{"formula": "CrMoN2", "sg": "P3m1", "case": "on the lattice of WMoN2", "xc": "r²SCAN+rVV10", "net moment [μB/atom]": 0.51}
{"formula": "L10 FePt", "case": "at 10 GPa", "xc": "vdW-DF2", "net moment [μB/atom]": 1.61, "observed": "FePt (P4/mmm) at ambient pressure: net moment = 1.7 μB/atom"}